With HSE06, we obtain for a 2D slab of HfZrSnS$_6$ a VBM depth below vacuum of 7.3 eV.

Calculations on Ga$_3$Al$_2$InN$_6$ (P31m, No. 157) with LDA yield a calculated lowest direct bandgap of 2.204 eV.

Calculations on ordered ZnSe$_{0.5}$Te$_{0.5}$ (P3m1, No. 156) (+1.5% biaxial strain in the (11-20) plane) with PBE yield a unit-cell parameter a of 4.248 angstrom, a c of 7.019 angstrom, a mass density of 5.172 g/cm3, a ⟨d$_{NN}$⟩ of 2.552 angstrom, a smallest first-neighbour distance of tellurium of 2.638 angstrom and a maximum distance from Te to its first-shell neighbors of 2.705 angstrom.

With PBEsol, we obtain for LaAgTa$_2$O$_7$ (I$\bar{4}$m2, No. 119) (-2% uniaxial strain along [110]) (remark: doubtful) a direction-averaged hole mass m$_h$ (harmonic mean) of 2.619 m_0.

With PET-OMat-S (machine-learned potential), we obtain for A15 Mo$_3$Os (Pm$\bar{3}$n, No. 223) an atomic volume of 15 Å³/atom. When it is measured, the volume is 15.33 Å³/atom (diffraction).

Calculations on CoAl$_2$O$_4$ (Fd$\bar{3}$m, No. 227) with optB88-vdW yield a largest single-site spin moment (m$_{max}$) of 2.543 μB. Measurements on it find an ordered moment of 2.4 μB (spinel, powder, for Co, 1.6 K, zero-field 59Co NMR with measured hyperfine coupling).

With mBJ, we obtain for Y2InGaO6 (P-6m2) (at 6 GPa) a m$_e$* of 0.54 m_0.

With HSE06@PBE, we obtain for Na$_2$MgZnAs$_2$ (P$\bar{4}$m2, No. 115) a calculated lowest direct bandgap of 1.314 eV.